Simulation summary

Within r2SCAN, the (10-10) face of wurtzite cadmium selenide (d_slab = 14.9 Å) is found to have a calculated band gap of 1.48 eV. Measurements on bulk CdSe (P63mc) find a band gap of 1.8 eV (0 K).

HfTiO4 (hafnium titanate) (Pmn21) was studied in PBEsol, where its a equals 3.882 Å, its unit cell dimension b equals 6.208 Å, its c-axis length equals 9.223 Å, its D_calc equals 4.338 g/cm³, its average nearest-neighbor distance equals 1.883 Å and its minimum atomic pair distance r_min equals 1.790 Å. As measured, HfTiO4 (Pbcn) has a density of 7.21 g/cm³.

A substitutional Li impurity at the Mg site in MgPd5P (P4/mmm) (1 in every 4 substituted) was studied in PET-OMat-S (machine-learned potential), where its substitutional energy equals 1.00 eV.

Within PBEsol, the (11-20) face of In3AsSb2 (P3m1) (d_slab = 6.8 Å) is found to have an average nearest-neighbor distance of 2.730 Å, a geometric slab thickness excluding atomic radii of 5.208 Å and a minimum atomic pair distance r_min of 2.618 Å.

A substitutional As impurity at the S site in HfSTe (P3m1) (1 in every 9 substituted) was studied in LDA (remark: doubtful: it includes the strain energy of another functional's geometry), where its substitutional energy equals 1.88 eV.

Within PBE, the (100) face of rutile (titanium dioxide) (d_slab = 9.2 Å) is found to have a valence band maximum below the vacuum level of 7.66 eV. As measured, TiO2 (P42/mnm) has an ionisation energy of 7.36 eV (single crystal, (001) face, photoelectron spectroscopy).

SrCd2P2 (C2/m) was studied in PBEsol, where its atomic volume equals 23.1 Å³ per atom.

Within r2SCAN+D3(BJ), a neutral Se monovacancy (site 6 of 6) in WMoSe3Te (P3m1) (36 atoms/cell) is found to have a mean outward NN displacement Δr around the defect of -0.127 Å and a maximum atomic displacement in the host lattice of 0.144 Å.

Within r2SCAN, a neutral Mo monovacancy in VMoN2 (P63/mmc) (relative to the pure elements, supercell of 32 atoms) (remark: doubtful: it includes the strain energy of another functional's geometry) is found to have an E_form of 1.70 eV.

A substitutional Sb impurity at the Te site in PbCdSeTe (R3m) ((0001) biaxial strain ε_∥ = +3% (ordered-cell indexing), 1 of 7 sublattice sites) was studied in PBEsol, where its a equals 4.401 Å, its c-axis length equals 20.04 Å, its mean dopant–neighbour distance over the 6 closest atoms equals 3.063 Å and its change in cell volume per atom equals -0.700 %.

Within PBE, a substitutional P impurity at the Se site in Mg2SSe (P3m1) (1 in every 9 substituted) is found to have a calculated largest spacing between adjacent energy levels near the Fermi level of 2.214 eV and a calculated HOMO-LUMO gap of 0.000 eV.

Within PBE, N substituting for O in monoclinic NaOH (P21/m) (1 in 8) is found to have a calculated largest spacing between adjacent energy levels near the Fermi level of 1.357 eV and a calculated HOMO-LUMO gap of 0.535 eV.

Within PBE+rVV10L, WMoGeSi3 (Amm2) (remark: doubtful) is found to have an average DOS within approximately ±0.2 eV of the Fermi level of 0.102 states/eV per atom.

Within PBEsol, the (110) face of cubic aluminum arsenide (d_slab = 8.0 Å) is found to have a conduction band minimum below the vacuum level of 4.35 eV. In the lab, AlAs (F-43m) shows an electron affinity of 3.5 eV (300 K).

The (110) surface of Li2CuGe (F-43m) (8.5 Å film) was studied in WC, where its average DOS within approximately ±0.2 eV of the Fermi level equals 0.378 states/eV per atom.

Na7LiB4O10 (P1) was studied in LDA (remark: doubtful: it includes the strain energy of another functional's geometry), where its enthalpy of mixing ΔH_mix from the C2/c end members Na4B2O5 and Li4B2O5 equals 12.68 meV/atom.